Simulation summary

Zn substituting for Cd in Cd2Sn2AsP3 in C2 (1 in 8) was studied in HSE06@PBE, where its computed largest E_g near the Fermi energy equals 0.850 eV and its computed HOMO-LUMO energy gap ΔE_HL equals 0.850 eV.
Within PBE, the point defect Na_Ca in rhombohedral Ca2SiCO6 in R32, #155 (dopant: Na, 25%) is found to have a computed largest E_g near the Fermi energy of 3.727 eV and a computed HOMO-LUMO energy gap ΔE_HL of 0.000 eV.
Within r2SCAN, S substituting for O (next to 2 Ca and 4 Cd) in CaCd5O6 in C2/m (1 in 12) is found to have a computed largest E_g near the Fermi energy of 0.415 eV and a computed HOMO-LUMO energy gap ΔE_HL of 0.415 eV.
Ge3Si in C2/m was studied in LDA, where its computed largest E_g near the Fermi energy equals 0.259 eV and its computed HOMO-LUMO energy gap ΔE_HL equals 0.259 eV.
The point defect Si_Sb (next to 3 Se and 3 Te) in rhombohedral Sb2SeTe2 in R3m, #160 (1/14 substitution) was studied in PBE+D3(BJ), where its computed largest E_g near the Fermi energy equals 0.218 eV and its computed HOMO-LUMO energy gap ΔE_HL equals 0.000 eV. As measured, undoped Sb2SeTe2 (alloy, R-3m) has a band gap of 0.38 eV (4.2 K, infrared transmission).
Within r2SCAN, the point defect Bi_S in orthorhombic TaAu3S2Te2 in Cmm2, #35 (-0.8% biaxial strain in the (010) plane (indexed on the ordered cell), 12.5% Bi doping) is found to have a computed largest E_g near the Fermi energy of 0.968 eV and a computed HOMO-LUMO energy gap ΔE_HL of 0.000 eV.
The point defect P_N (next to 3 Al and 1 Ga) in orthorhombic AlGaN2 in Pmn21, #31 (1/16 substitution) was studied in r2SCAN, where its computed largest E_g near the Fermi energy equals 3.013 eV and its computed HOMO-LUMO energy gap ΔE_HL equals 3.013 eV.
The point defect P_S (next to 3 Ge) in trigonal SnGeS4 in P-3m1, #164 (1/16 substitution) was studied in HSE06, where its computed largest E_g near the Fermi energy equals 0.453 eV, its computed HOMO-LUMO energy gap ΔE_HL equals 0.453 eV, its net spin magnetic moment per cell equals 1 μ_B and its largest on-site spin moment equals 0.280 μ_B.